PET-MAD-S 1.6 (machine-learned potential) gives CuHV2O6 (space group R3) a volume of 9 Å³ per atom.
SevenNet-l3i5+D3(BJ) (machine-learned potential) gives Y6TaNbO14 (space group C2/m) ((010)-plane biaxial strain: +0.75%) a volume of 13 Å³ per atom.
PET-OMat-S (machine-learned potential) predicts that V3CrO8 (space group C2/m) has a volume of 10 Å³ per atom.
DFT (PBEsol) predicts that PbH2 (space group P41212) has a volume of 16 Å³ per atom.
SevenNet-0+D3(BJ) (machine-learned potential) predicts that Sn3N4 (space group I-43d) has a volume of 15 Å³ per atom.
r2SCAN meta-GGA gives zinc-blende SnGe (under 1.5 GPa) a volume of 28 Å³ per atom.
PET-MAD-S 1.6 (machine-learned potential) gives MoGeSi (space group I4mm) a volume of 14 Å³ per atom.
DFT (PBEsol) gives GeSi3O8 (space group Pmmm) (under 5 GPa) a volume of 8 Å³ per atom.
DFT (PBEsol) predicts that Ge3Si3N8 (space group Imm2) ((001)-plane biaxial strain: +2%) has a volume of 9 Å³ per atom.
When Ru (P63/mmc) is measured, the volume is 13.55 Å³/atom (diffraction). DFT-LDA predicts that Ru (space group Fm-3m) has a volume of 13 Å³ per atom.
MACE-MPA-0 (machine-learned potential) gives CsOs2O6 (space group Fd-3m) (under 9 GPa) a volume of 14 Å³ per atom.
GFN1-xTB (tight binding) gives AsGaAlP3 (space group P3m1) a volume of 23 Å³ per atom.
SevenNet-l3i5 (machine-learned potential) gives Ag2Cu2PF (space group P4mm) a volume of 15 Å³ per atom.
PBE+D3 predicts that CaMgF4 (space group Cmc21) has a volume of 13 Å³ per atom.
When unstrained CaPd5 (P6/mmm) is measured, the volume is 16.15 Å³/atom (diffraction). DFT (PBE) gives CaPd5 (space group P6/mmm) ((0001)-plane biaxial strain: +0.8%) a volume of 19 Å³ per atom.
Experiment gives TaVO5 (Pnma) a volume of 16.19 Å³/atom (diffraction). DFT (PBE) gives TaVO5 (space group I4mm) a volume of 17 Å³ per atom.